DFT results

[DFT (r2SCAN)] NaInI4 [I-4] (remark: without LO-TO splitting): ω_max(Γ) = 183 cm⁻¹
[PET-OMat-S (machine-learned potential)] Ta2GeC [P63/mmc] (remark: without LO-TO splitting): ω_max(Γ) = 630 cm⁻¹
[DFT (LDA)] IrNiCu [I4mm] (remark: without LO-TO splitting): ω_max(Γ) = 274 cm⁻¹
[DFT (r2SCAN)] ZrVP [I4/mmm] (remark: without LO-TO splitting): ω_max(Γ) = 379 cm⁻¹
[r2SCAN+D3(BJ)] BiSbSe2Te [P21/m], at 3 GPa (remark: without LO-TO splitting): ω_max(Γ) = 194 cm⁻¹ [experiment: BiSbSe2Te (alloy, R-3m) at ambient pressure: highest zone-centre phonon = 186.6 cm⁻¹ (5 K, Raman)]
[DFT (r2SCAN)] Zr3Mg2 [R-3m], with the lattice vectors of Ti3Mg2 (remark: without LO-TO splitting): ω_max(Γ) = 368 cm⁻¹
[HSE12s] VNi [P21/m], uniaxial strain ε = -1.6% along [010] (remark: without LO-TO splitting): ω_max(Γ) = 316 cm⁻¹
[DFT (r2SCAN)] MgCd2SbClI2 [Pm] (remark: without LO-TO splitting): ω_max(Γ) = 279 cm⁻¹
[DFT (r2SCAN)] BeHg2Zn2Se5 [I-4m2] (remark: without LO-TO splitting): ω_max(Γ) = 472 cm⁻¹
[rev-vdW-DF2] NbRuSi [P-6m2], +2% biaxial strain parallel to (10-10) (remark: without LO-TO splitting): ω_max(Γ) = 368 cm⁻¹
[DFT (r2SCAN)] BaZnGe [P63/mmc], (0001) plane strained biaxially by +2.4%, remaining dimensions unchanged (remark: without LO-TO splitting): ω_max(Γ) = 169 cm⁻¹
[DFT-PBEsol] HfZrCSb [P-6m2] (remark: without LO-TO splitting): ω_max(Γ) = 568 cm⁻¹